Calculated properties

[HISS] In5AgCu in I4mm: calculated bandgap energy = 0.00 eV
[PBEsol] Ni2Cu2Sn3 in Amm2: density of electronic states g(E) within roughly 0.2 eV on either side of the Fermi level = 0.473 states/eV per atom, polycrystalline shear modulus in the Voigt-Reuss-Hill approximation = 36.01 GPa, E_Hill = 96.59 GPa, Poisson's ratio from the Hill-averaged bulk and shear moduli = 0.341, longitudinal wave speed c_L in a polycrystal = 4.165 km s⁻¹, transverse acoustic velocity v_T in polycrystalline form = 2.045 km s⁻¹
[PBEsol] HfTiAsSb in P6_3mc: heat of formation = -0.67 eV/atom
[PET-OMat-S (machine-learned potential)] BaCdIn in C2/m: atomic volume = 33.4 Å3/atom
[PBEsol] TiNi2Zn in P4/mmm: compression modulus = 170 GPa
[SCAN] Fe2TlS2 in I4/mmm (remark: doubtful: it includes the strain energy of another functional's geometry): heat of formation = -0.30 eV/atom
[HSE06+D3] C4H4Cl2HgN2O in P2_1/c, 4.5 GPa: calculated smallest direct gap = 4.171 eV, reciprocal of the direction-averaged inverse hole effective mass = 4.742 m₀
[r2SCAN] Nb3CoNi2Si3 in P3m1, -1% biaxial strain in the (0001) plane: (0001) out-of-plane strain = 0.982 %
[vdW-DF2] Zr4Pd5In in P4/mmm, +2% [110] uniaxial strain: density of electronic states g(E) within roughly 0.2 eV on either side of the Fermi level = 1.003 states/eV per atom
[r2SCAN+rVV10] PbCdTe2 in Amm2: density of electronic states g(E) within roughly 0.2 eV on either side of the Fermi level = 0.127 states/eV per atom
[r2SCAN] UCuP2 in P4/nmm: net magnetization = 0.62 μB per atom; vs measured: UCuP2 (I4/mmm): saturation moment per atom = 0.245 μB (single crystal, magnetisation)
[PBEsol] Mg2Fe2Ge2N in C2/m: theoretical density = 5.387 g/cm3, average nearest-neighbor distance = 2.077 Å, unit-cell parameter a = 10.38 Å, b lattice parameter = 3.753 Å, unit-cell parameter c = 6.437 Å, lattice angle β of the conventional cell = 128.2 deg